Simulation summary

Calculations on HgAu2GeTe4 (space group I-42m) with MACE-MPA-0 (machine-learned potential) (remark: without LO-TO splitting) yield a highest phonon wavenumber at q = 0 (without LO–TO splitting) of 160 cm-1. Calculations on WAg2Se4 (space group I-42m) with rev-vdW-DF2 (remark: without LO-TO splitting) yield a highest phonon wavenumber at q = 0 (without LO–TO splitting) of 277 cm-1. With Stillinger-Weber (force field), we obtain for Cd8S6SeTe (space group R3m) (remark: without LO-TO splitting) a highest phonon wavenumber at q = 0 (without LO–TO splitting) of 374 cm-1. With GGA-PBEsol, we obtain for SnHgAu2S3Te (space group Cm) (remark: without LO-TO splitting) a highest phonon wavenumber at q = 0 (without LO–TO splitting) of 331 cm-1. With GGA-PBEsol, we obtain for orthorhombic tridymite (SiO2) (space group C2221) (-1% uniaxial strain along [001]) (remark: without LO-TO splitting) a highest phonon wavenumber at q = 0 (without LO–TO splitting) of 1236 cm-1. Experimentally, unstrained SiO2 (P42/mnm) has a highest zone-centre phonon of 966.2 cm⁻¹ (Raman). Calculations on ZnPd5As (space group P4/mmm) with GGA-PBEsol (remark: without LO-TO splitting) yield a highest phonon wavenumber at q = 0 (without LO–TO splitting) of 249 cm-1. With HSE, we obtain for CdZn3Sr2O6 (space group C2) (fixed Ba2Zn3CdO6 cell) (remark: without LO-TO splitting) a highest phonon wavenumber at q = 0 (without LO–TO splitting) of 588 cm-1. With r²SCAN, we obtain for HgMg6Se3Te4 (space group R3m) (remark: without LO-TO splitting) a highest phonon wavenumber at q = 0 (without LO–TO splitting) of 314 cm-1. Calculations on SnSiP2 (space group I-42d) with r²SCAN (remark: without LO-TO splitting) yield a highest phonon wavenumber at q = 0 (without LO–TO splitting) of 482 cm-1. With SevenNet-l3i5 (machine-learned potential), we obtain for Sn2La4Ca2PN (space group I4/mmm) (remark: without LO-TO splitting) a highest phonon wavenumber at q = 0 (without LO–TO splitting) of 377 cm-1. With rVV10, we obtain for CdSn3O4 (space group Amm2) (remark: without LO-TO splitting) a highest phonon wavenumber at q = 0 (without LO–TO splitting) of 468 cm-1. With r²SCAN, we obtain for WMoGa2O8F2 (space group P-4m2) (remark: without LO-TO splitting) a highest phonon wavenumber at q = 0 (without LO–TO splitting) of 1025 cm-1. With HSE, we obtain for NiRh5 (space group P4/mmm) (-1% strain applied along the [001] axis) (remark: without LO-TO splitting) a highest phonon wavenumber at q = 0 (without LO–TO splitting) of 281 cm-1. Calculations on CuNi2Y3 (space group P4/mmm) with GGA-PBEsol (remark: without LO-TO splitting) yield a highest phonon wavenumber at q = 0 (without LO–TO splitting) of 178 cm-1. With PET-OMat-S (machine-learned potential), we obtain for SnWV6 (space group Pm-3) (remark: without LO-TO splitting) a highest phonon wavenumber at q = 0 (without LO–TO splitting) of 283 cm-1. With PET-OMAD-S (machine-learned potential), we obtain for Si2GeSn (space group Cm) (-0.5% strain applied along the [010] axis) (remark: without LO-TO splitting) a highest phonon wavenumber at q = 0 (without LO–TO splitting) of 427 cm-1.